{"formula": "Ni3Cu3Ga2", "sg": "Pmmm", "xc": "HSE06", "frequency of the lowest Γ-point optical mode (negative values denote imaginary frequencies) [cm-1]": 129.9}
{"formula": "monoclinic C8H10", "sg": "P2_1/c", "case": "at 4 GPa", "xc": "HSE06+D3", "remark": "doubtful", "direction-averaged hole mass mh (harmonic mean) [m_e]": 3.058}
{"formula": "orthorhombic CaPd6Bi", "sg": "Amm2", "xc": "HSE06", "calculated Eg [eV]": 0.00}
{"formula": "cubic MnZn3Pt12", "sg": "Im-3m", "xc": "r2SCAN", "electronic DOS in a window of about ±0.4 eV centered on the Fermi energy [states/eV per atom]": 0.720, "spin polarization around the Fermi energy [%]": 6.09, "G_VRH [GPa]": 78.35, "isotropic Young's modulus in the Voigt–Reuss–Hill (VRH) scheme [GPa]": 211.4, "elastic stiffness coefficient c11 [GPa]": 304.8, "elastic stiffness coefficient c12 [GPa]": 197.2}
{"formula": "monoclinic C12H9NOS2", "sg": "P2_1/c", "case": "at 2 GPa", "xc": "HSE06+D3", "calculated Eg [eV]": 3.36}
{"formula": "ZrGeSiN4", "sg": "Imma", "xc": "HSE06", "electron effective mass m* [m_e]": 0.41}
{"formula": "orthorhombic MoFeIr2", "sg": "Pmmm", "case": "keeping the CrFeIr2 lattice", "xc": "TM", "electronic DOS in a window of about ±0.2 eV centered on the Fermi energy [states/eV per atom]": 0.650, "Fermi-surface average of vF [10⁵ m/s]": 4.557, "spin polarization around the Fermi energy [%]": 6.77, "highest spin moment of any atom [Bohr magnetons]": 2.270}
{"formula": "cubic TiMnCo4", "sg": "F-43m", "xc": "LDA", "E_form [eV atom⁻¹]": -0.13}
{"formula": "tetragonal Mn4Pt5Ni", "sg": "P4/mmm", "case": "at 1.5 GPa", "xc": "LDA", "remark": "doubtful", "electronic DOS in a window of about ±0.2 eV centered on the Fermi energy [states/eV per atom]": 0.974, "spin polarization around the Fermi energy [%]": 14.31, "highest spin moment of any atom [Bohr magnetons]": 3.657}
{"formula": "orthorhombic Hf2CoPd3Ge3", "sg": "Amm2", "xc": "PBEsol+DMFT", "maximum dynamically screened moment of a d shell in the paramagnetic state [Bohr magnetons]": 0.258, "largest instantaneous d-shell magnetic moment [Bohr magnetons]": 1.435, "mass enhancement m*/m": 1.140}
{"formula": "hexagonal lithium nitride", "sg": "P6/mmm", "xc": "r2SCAN", "strong optical absorption onset E_onset at 10 μm⁻¹ [eV]": 2.265, "power reflection coefficient at 589 nm [%]": 23.59, "index of refraction n for 589 nm light": 2.872, "imaginary part of the refractive index at 589 nm": 0.202, "index of refraction n for 193 nm light": 1.340, "imaginary part of the refractive index at 193 nm": 0.476, "experimental value": "refractive index 2.12 (at 589 nm)"}
{"formula": "Ti3Ni2AgAl15", "sg": "Cm", "xc": "HSE06", "E_form [eV atom⁻¹]": -0.17}
{"formula": "cubic MgIn7", "sg": "Fm-3m", "xc": "PBEsol", "remark": "doubtful", "electronic DOS in a window of about ±0.2 eV centered on the Fermi energy [states/eV per atom]": 0.328}
{"formula": "tetragonal LaCoPbN", "sg": "P4/nmm", "xc": "PBEsol", "mean atomic volume [A^3/atom]": 18.4}
{"formula": "alpha-PbO2-type germania", "case": "(010) biaxial strain, ε = -1%", "xc": "HSE06", "mean atomic volume [A^3/atom]": 9.0, "experimental value": "unstrained GeO2 (P42/mnm): volume 9.21 Å³/atom (diffraction)"}
{"formula": "orthorhombic Pt6Ag2Zn", "sg": "Fmmm", "case": "(001) biaxial strain, ε = +1.2%", "xc": "r²SCAN+SOC", "electronic DOS in a window of about ±0.2 eV centered on the Fermi energy [states/eV per atom]": 0.804}
{"formula": "orthorhombic TiMoNiCo5", "sg": "Pmm2", "xc": "PET-OMat-S (machine-learned potential)", "E_form [eV atom⁻¹]": -0.12}
{"formula": "orthorhombic GeSi2O6", "sg": "C222", "case": "(001) biaxial strain, ε = -1.6%", "xc": "mBJ", "electron effective mass m* [m_e]": 0.66}
{"formula": "parkerite-type Pd3Bi2Se2", "case": "uniaxial strain ∥ [001]: +1.5%", "xc": "vdW-DF", "electronic DOS in a window of about ±0.4 eV centered on the Fermi energy [states/eV per atom]": 0.386, "strain-induced change in total energy [meV atom⁻¹]": 0.815, "σ (uniaxial, tension positive) [GPa]": 0.702}
{"formula": "monoclinic Ga8B4AsPSb10", "sg": "Cm", "xc": "r2SCAN", "ρ_calc [g/cc]": 5.572, "average distance from each atom to its closest neighbor [Å]": 2.418, "unit-cell parameter a [Å]": 40.78, "lattice parameter b [Å]": 4.061, "length of lattice vector c [Å]": 7.030, "lattice angle β of the conventional cell [degrees]": 99.90}
{"formula": "orthorhombic Ca2Ir2Al", "sg": "Immm", "case": "uniaxial strain ∥ [001]: -0.75%", "xc": "r2SCAN", "unit-cell parameter a [Å]": 3.970, "lattice parameter b [Å]": 5.707, "length of lattice vector c [Å]": 9.002, "ρ_calc [g/cc]": 8.004, "average distance from each atom to its closest neighbor [Å]": 2.712, "minimum distance from Ir to its nearest neighbors [Å]": 2.518}
{"formula": "monoclinic Na5HF4", "sg": "C2/m", "xc": "r2SCAN", "ρ_calc [g/cc]": 2.604, "average distance from each atom to its closest neighbor [Å]": 2.288, "unit-cell parameter a [Å]": 10.81, "lattice parameter b [Å]": 3.260, "length of lattice vector c [Å]": 7.983, "lattice angle β of the conventional cell [degrees]": 119.5}
{"formula": "tetragonal SrCrF4", "sg": "I4/mcm", "case": "magnetic moments reversed on every other (101) plane", "xc": "r2SCAN", "calculated Eg [eV]": 2.61}
{"formula": "trigonal magnesium orthosilicate", "sg": "P-3m1", "case": "uniaxial strain ∥ [1-100]: -1.5%", "xc": "PET-OMAD-S (machine-learned potential)", "strain-induced change in total energy [meV atom⁻¹]": 1.019, "σ (uniaxial, tension positive) [GPa]": -2.153}